crystal & symmetry & system & theory & remark & result & measured \\
\hline
La3Te4 & I-43d & - & BEEF-vdW & - & mean atomic volume 33.2 Å³ per atom & volume 31.88 Å³/atom (diffraction) \\
dimolybdenum nitride & I4$_1$/amd, No. 141 & - & PBE & - & lattice parameter along the a axis 4.252 Å; c-axis length 8.037 Å & a = 4.2, c = 8.01 Å (tetragonal) \\
Eu2ZnGe2OS6 & P-421m & - & HSE06+D3 & - & lattice parameter along the a axis 9.292 Å; c-axis length 6.083 Å & a = 9.397, c = 6.159 Å (powder XRD) \\
Pb$_2$V$_2$O$_5$(SeO$_3$)$_2$ & P-1, No. 2 & - & PBE0 & - & theoretical E$_{gap}$ 4.57 eV & Pb2V2O5(SeO3)2 (triclinic): band gap 2.39 eV \\
infinite-layer LaNiO$_2$ & - & - & vdW-DF2 & - & elastic constant C$_{33}$ 225 GPa; elastic constant C$_{44}$ 29.9 GPa; elastic constant C$_{66}$ 72.9 GPa & - \\
titanium(III) oxybromide & Pmmn, No. 59 & - & rev-vdW-DF2 & - & m$_{spin}$(Ti) 0.00 μ_B & - \\
orthorhombic Ni$_4$B$_3$ & - & - & PET-OMATPES (a learned potential that was trained on r2SCAN), at its own relaxed structure and not DFT's & - & mean atomic volume 8.2 Å³ per atom & volume 8.36 Å³/atom (diffraction) \\
CsCl-type zirconium cobalt & - & - & HSE06 & - & mean atomic volume 17.0 Å³ per atom & volume 16.29 Å³/atom (diffraction) \\
CsCl-type ZrRu & - & - & AM05 & - & mean atomic volume 16.8 Å³ per atom & volume 17.21 Å³/atom (diffraction) \\
hypodiboric acid & P2$_1$/c, No. 14 & - & r2SCAN & - & lattice parameter along the a axis 7.385 Å; c-axis length 7.059 Å; β 116.22 deg & - \\
Tl$_2$Hg$_3$S$_4$ & C2/c, No. 15 & - & HSE06 & - & lattice parameter along the a axis 12.133 Å; unit-cell parameter b 6.693 Å; c-axis length 13.684 Å; β 111.22 deg & - \\
fcc caesium & - & - & BEEF-vdW & - & mean atomic volume 123.0 Å³ per atom & Cs (Im-3m): volume 111.66 Å³/atom (78 K, diffraction) \\
Sc$_3$CrO$_6$ & R-3, No. 148 & - & B3LYP & without LO-TO splitting & maximum zone-center phonon frequency (no LO-TO splitting) 693 cm^-1 & - \\
K2CuGa3Se6 & C2/c & on the r2SCAN+rVV10 structure & HSE06 with spin-orbit coupling & - & theoretical direct gap E$_g$^dir 2.31 eV & - \\
CoP3 & Im-3 & - & PBEsol & - & orientation-averaged shear modulus G 123 GPa; Young's modulus (isotropic average) 297 GPa; Poisson's ratio (polycrystalline average) 0.204; elastic constant C$_{11}$ 345 GPa; elastic constant C$_{12}$ 78.0 GPa; elastic constant C$_{13}$ 78.0 GPa & - \\
BaHo$_2$ZnO$_5$ & Pnma, No. 62 & - & r2SCAN0 & - & static dielectric constant ε$_0$ 17.2 & static permittivity 17.2 (ceramic, at 9.8 GHz) \\
C14 ScMn$_2$ & - & - & r2SCAN+D3 & - & mean atomic volume 16.4 Å³ per atom & - \\
brucite Mg(OH)2 & P-3m1 & - & r2SCAN+rVV10 & - & static dielectric constant ε$_0$ 7.4 & static permittivity 8.9 (brucite) \\
1T-ZrSe2 & P-3m1 & - & vdW-DF-cx & - & lattice parameter along the a axis 3.738 Å; c-axis length 6.092 Å & a = 3.771, c = 6.129 Å \\
orthorhombic Ba2SiO4 & Pnma & - & r2SCAN0 & - & theoretical E$_{gap}$ 7.55 eV & - \\
K$_2$FeGe$_3$Se$_8$ & P2$_1$, No. 4 & - & optB86b-vdW & in its own antiferromagnetic order & total magnetic moment per atom 0.00 Bohr magnetons per atom & - \\
LaAl & Cmcm, No. 63 & - & r2SCAN & - & formation energy per atom -0.47 eV atom⁻¹ & - \\
antigorite m = 17 (Mg$_{48}$Si$_{34}$O$_{85}$(OH)$_{62}$) & - & - & revPBE+D3 & - & lattice parameter along the a axis 7.203 Å; unit-cell parameter b 9.265 Å; c-axis length 43.514 Å; β 90.93 deg & - \\
BaFeF4 & Cmc21 & - & RPBE & - & formation energy per atom -2.83 eV atom⁻¹ & - \\
Ce3Ga3Ge2O10S3 & P-62c & - & rVV10 & - & mean atomic volume 16.1 Å³ per atom & - \\
EuCd$_2$P$_2$ & P-3m1, No. 164 & - & vdW-DF2 & - & m$_{spin}$(Eu) 6.80 μ_B & - \\
Ru2VGe & Fm-3m & - & BLYP & - & m$_{spin}$(V) 1.00 μ_B & - \\
hcp Cd & P63/mmc & - & vdW-DF-cx & - & lattice parameter along the a axis 2.950 Å; c-axis length 5.613 Å & a = 2.979, c = 5.616 Å (hcp, polycrystal, 298 K, powder x-ray diffraction) \\
K2Zn(CN)4 & Fd-3m & - & optB88-vdW & - & theoretical E$_{gap}$ 6.04 eV & - \\
Y3Fe5O12 & Ia-3d & - & revPBE & of the electrons alone, at long wavelengths & index of refraction 2.94; Δn 0.000 & refractive index 2.22 (single crystal, at 1153 nm) \\
Ba$_5$(BO$_3$)$_3$F & Pnma, No. 62 & structure from r2SCAN relaxation & DD-r2SCANH with spin-orbit coupling & - & theoretical E$_{gap}$ 7.37 eV & optical gap 5.3 eV (orthorhombic, Sr5(BO3)3F type, single crystal, 300 K, optical absorption) \\
GGG & Ia-3d, No. 230 & - & r2SCANh & - & K$_0$ 179 GPa & bulk modulus 171 GPa (garnet) \\